Simulation summary

chalcopyrite-type zinc silicon phosphide | evGW0 | calculated band gap E_g 2.23 eV [lab value: band gap 2.1 eV (chalcopyrite, earlier experiments on single crystals)]
nickel perchlorate (Ni(ClO₄)₂) [R-3, no. 148] | rev-vdW-DF2 (remark: the magnetic order is undecided) | largest atom-resolved magnetic moment 1.57 μ_B | μ_0M 0.16 T | energetic preference for ferromagnetism over the lowest-lying alternative ordering 0.0 meV per magnetic atom
Ga₂MgSc [Amm2, no. 38] | RPBE (remark: −1.49 eV on another face) | energy of oxygen adsorption with the revised Perdew–Burke–Ernzerhof (RPBE) functional -1.75 eV
NiSi₃₁B₁₆P₁₆ [C2, no. 5] | DFT-r2SCAN | ΔH_f -0.17 eV atom⁻¹
MgVO3 [R-3], (01-12) surface | DFT-r2SCAN | E_surf 1.16 J/m^2
Y₂O₄ [C2/m, no. 12] | a learned potential, on slabs that it relaxed and DFT didn't | mean surface energy γ of the equilibrium morphology (slabs relaxed by ML force field, not by DFT) 1.16 J/m^2 | fractional contribution of the dominant facet family to the Wulff surface area, using MLFF-relaxed rather than DFT-relaxed slabs 57 % | equilibrium morphology flatness from MLFF-optimised slabs without DFT re-optimisation 1.01 | Wulff shape elongation (MLIP-relaxed slabs, no DFT relaxation) 1.125 | Wulff particle sphericity Ψ (surface slabs relaxed by a machine-learning force field, not DFT) 0.85
Ba8MgZn7As8F8 [I-4m2] | r²SCANh | ΔH_f -2.18 eV atom⁻¹
In₂Y₄O [P2₁/m, no. 11], (10-1) facet | r²SCAN+rVV10 | E_surf 0.95 J/m^2
rock-salt TiN [Fm-3m], temperature: 300, grain: 5 | Boltzmann equation in r²SCAN | mean relative phonon linewidth at 300 K (BTE, r2SCAN) 1.28 % | relative coherence contribution to the lattice thermal conductivity at 300 K (BTE, r2SCAN) 0.17 %
AlInZnO₄ [R3m, no. 160], (10-17) facet | DFT-r2SCAN (remark: may be polar) | E_surf 1.67 J/m^2
tetragonal Mn₂Ca₃O₇ | DFT-r2SCAN | crystallographic density D_x 4.31 g/cm³ | E_compound − E_competing phases 18 meV/atom | atomisation energy per atom 5.44 eV atom⁻¹
Sn₆PdSr₂ [Cmce, no. 64], (223) facet | DFT-r2SCAN | E_surf 0.67 J/m^2
PtNiCa₂P₂ [Pmc2₁, no. 26] | r²SCANh | ΔH_f -1.19 eV atom⁻¹
Sn₂GaNi₃ [P6/mmm, no. 191] | RPBE (remark: −0.58 eV on another face) | energy of hydrogen adsorption with the revised Perdew–Burke–Ernzerhof (RPBE) functional -0.046 eV
ordered Hg₀.₅Cd₀.₅SnSb₂ [I-4, no. 82] | r²SCAN+rVV10 | particle elongation (Gibbs–Wulff construction) 1.09 | Wulff shape flatness 1 | Wulff-shape surface energy Σγ_hkl A_hkl/ΣA_hkl 0.53 J/m^2 | formation energy at a particle size of 5 nm 0.132 eV atom⁻¹ | sphericity Ψ of the equilibrium particle shape 0.98 | area fraction of {001} facets in the Wulff shape 1.3 %
SnCdAg₂Te₃S [Cm, no. 8] | r²SCAN+rVV10 | crystallographic density D_x 5.83 g/cm³ | E_compound − E_competing phases 53 meV/atom | atomisation energy per atom 2.98 eV atom⁻¹